First-principles data

orthorhombic CuPt<sub>2</sub>Rh (Pmmm)
functional: HSE
volume: 14.0 Å^3/atom

2H-tungsten ditelluride
functional: r2SCAN+rVV10
volume: 25.7 Å^3/atom

Ti2C (P42/mnm)
functional: optB86b-vdW
volume: 13.1 Å^3/atom

half-Heusler GeIrNb, +1.5% [111] uniaxial strain
functional: r²SCAN
volume: 18.0 Å^3/atom
measured: unstrained GeIrNb (Pnma): volume 15.52 Å³/atom (diffraction)

trigonal ordered WS<sub>1.25</sub>Se<sub>0.75</sub> (P3m1)
functional: GFN1-xTB (tight binding)
volume: 17.6 Å^3/atom

rhombohedral ordered SrMg<sub>0.5</sub>Zn<sub>0.5</sub> (R3m)
functional: GGA-PBEsol
volume: 36.8 Å^3/atom

Ca3AlGaAs4 (C2)
functional: DFT-LDA
volume: 23.0 Å^3/atom

cubic Nb<sub>2</sub>TiV (F-43m)
functional: r²SCAN
volume: 16.6 Å^3/atom

YLaNi4Ga2 (P-6m2)
functional: AM05
volume: 16.7 Å^3/atom

hexagonal Ga<sub>3</sub>O<sub>6</sub>Sc (P-6m2)
functional: r²SCAN
volume: 11.0 Å^3/atom

orthorhombic Bi<sub>3</sub>O<sub>4</sub>Se<sub>2</sub>Y (Amm2), (001) plane strained biaxially by +0.5%
functional: PET-MAD-S 1.6 (machine-learned potential)
volume: 18.5 Å^3/atom

HgZn3TeS3 (Cm)
functional: Stillinger-Weber (force field)
volume: 23.4 Å^3/atom